First-principles data

| Formula | Symmetry | Case | Theory | Remark | Result | experiment |
|---|---|---|---|---|---|---|
| rhombohedral CuCrS2 | R3m | under biaxial strain of +3% in the (0001) plane | HSE06 | - | largest spin moment on one atom 3.096 μB | unstrained CuCrS2 (R3m): ordered moment 2.37 μB (for Cr, by neutron diffraction) |
| monoclinic NbTi3O8 | P2/m | under biaxial strain of +1% in the (010) plane | MACE-MPA-0 (machine-learned potential) | - | energy relative to the unstrained cell 1.983 meV/atom; mean in-plane stress, positive in tension 2.821 GPa | - |
| cubic Hg3P2 | Pn-3m | - | PBE+D3 | - | formation energy 0.51 eV/atom | - |
| LiScF4 | R-3m | +1.5% shear strain between [0001] and [1-100] | vdW-DF2 | doubtful | hole mass (harmonic mean over directions) 2.529 m_e | - |
| cubic Na | Im-3m | - | vdW-DF | - | density of states within about 0.2 eV of the Fermi level 0.430 states/eV per atom; mean Fermi velocity 11.59 10⁵ m/s; shear modulus (Hill average) 4.11 GPa; Young's modulus (Hill average) 10.72 GPa; elastic constant C11 11.83 GPa; elastic constant C12 7.75 GPa | shear modulus 2.53 GPa, Young's modulus 6.8 GPa (bcc, 298 K), C11 7 GPa (bcc, single crystal, 298 K), C12 6.2 GPa (single crystal, 298 K, adiabatic) |
| monoclinic GaAl2BN4 | Pm | - | PBE | - | mean electron effective mass 0.33 m_e | - |
| hexagonal Ge3Sb4 | P63/m | - | PET-OMat-S (machine-learned potential) | without LO-TO splitting | highest zone-center phonon frequency 201 cm-1 | - |
| α-Si3N4 | - | - | HSE06 | - | computed band gap 6.11 eV | optical gap 5.6 eV (powder, diffuse reflectance edge) |